Calculated properties

At the GGA-PBEsol level, a neutral cadmium antisite on the indium site (CdIn) (site 2 of 2) in CdIn2SnO6 [R3] (calculated in a cell of 30 atoms) shows a calculated widest gap near the Fermi level of 0.901 eV and a calculated gap between filled and empty levels of 0.000 eV.

At the HSEsol level, the neutral lithium interstitial (Li_i) in Sr2ScRuO6 [R-3] (calculated in a cell of 30 atoms) (remark: not the ground state) shows a calculated widest gap near the Fermi level of 1.015 eV, a net spin moment of the cell of 8 μB and a largest spin moment on one atom of 1.725 μB.

At the HSE level, a neutral tellurium antisite on the germanium site (TeGe) in Ba2GeTe2F2 [P-4m2] (calculated in a cell of 28 atoms) shows a calculated widest gap near the Fermi level of 1.042 eV and a calculated gap between filled and empty levels of 1.042 eV.

At the HSE level, a neutral H interstitial in Ba2F2BrI [P4mm] (24-atom cell) shows a calculated widest gap near the Fermi level of 2.827 eV, a calculated gap between filled and empty levels of 2.827 eV and a net spin moment of the cell of 1 μB.

According to HSE, Ge substituting for Ga (site 1 of 2) in GaAlB2N4 [P3m1] (25% Ge) (remark: doubtful: the cell isn't fully relaxed) has a calculated widest gap near the Fermi level of 0.702 eV, a calculated gap between filled and empty levels of 0.649 eV, a net spin moment of the cell of 1 μB and a largest spin moment on one atom of 0.206 μB.

According to HSE, a silver atom occupying a zinc lattice site (AgZn) in HgZnSe2 [I-42d] (1 in every 8 substituted) has a calculated widest gap near the Fermi level of 0.777 eV and a calculated gap between filled and empty levels of 0.000 eV.

At the HSE level, In substituting for Al in a sheet of MgAl2Se4 (1 in 8) shows a calculated widest gap near the Fermi level of 2.042 eV and a calculated gap between filled and empty levels of 2.042 eV.

According to optPBE-vdW, a ruthenium atom occupying a vanadium lattice site (Ru_V) in α-copper(II) orthovanadate (1 in every 4 substituted) has a calculated widest gap near the Fermi level of 0.702 eV and a calculated gap between filled and empty levels of 0.038 eV. When undoped Cu3V2O8 (P-1) is measured, the band gap is 2.18 eV (powder, diffuse reflectance).

At the HSE level, a neutral N vacancy in HgZnC4N4Se4 [P1] (28-atom cell) shows a calculated widest gap near the Fermi level of 1.754 eV, a calculated gap between filled and empty levels of 1.754 eV, a net spin moment of the cell of 1 μB and a largest spin moment on one atom of 0.432 μB.

According to HSE, a two-dimensional (2D) nanosheet of ZrTi2Sn2Se10 has a calculated widest gap near the Fermi level of 0.993 eV and a calculated gap between filled and empty levels of 0.993 eV.

According to HSEsol, Al5P2As2Sb [Cm] has a calculated widest gap near the Fermi level of 0.865 eV and a calculated gap between filled and empty levels of 0.865 eV.

According to r2SCAN+SOC, a neutral Te-on-Hg antisite (site 2 of 4) in Cd3Hg4ZnTe8 [Pm] (32-atom cell) has a calculated widest gap near the Fermi level of 0.424 eV and a calculated gap between filled and empty levels of 0.424 eV.

According to HSE, the neutral oxygen interstitial (O_i) in YCuF6 [R-3] (calculated in a cell of 32 atoms) has a calculated widest gap near the Fermi level of 3.620 eV, a calculated gap between filled and empty levels of 2.611 eV, a net spin moment of the cell of 8 μB and a largest spin moment on one atom of 1.343 μB.

According to HSE, LiLuS2 [R-3m] has a calculated widest gap near the Fermi level of 2.982 eV and a calculated gap between filled and empty levels of 2.982 eV.

At the r2SCAN+rVV10 level, an antimony atom occupying a magnesium lattice site (SbMg) in MgCd2HgS4 [Pm] (1 in every 4 substituted) shows a calculated widest gap near the Fermi level of 1.340 eV and a calculated gap between filled and empty levels of 0.000 eV.

At the r2SCAN50 level, a neutral I vacancy in TiI2O7 [Cmc21] (40-atom cell) shows a calculated widest gap near the Fermi level of 6.188 eV, a calculated gap between filled and empty levels of 6.188 eV, a net spin moment of the cell of 1 μB and a largest spin moment on one atom of 0.423 μB.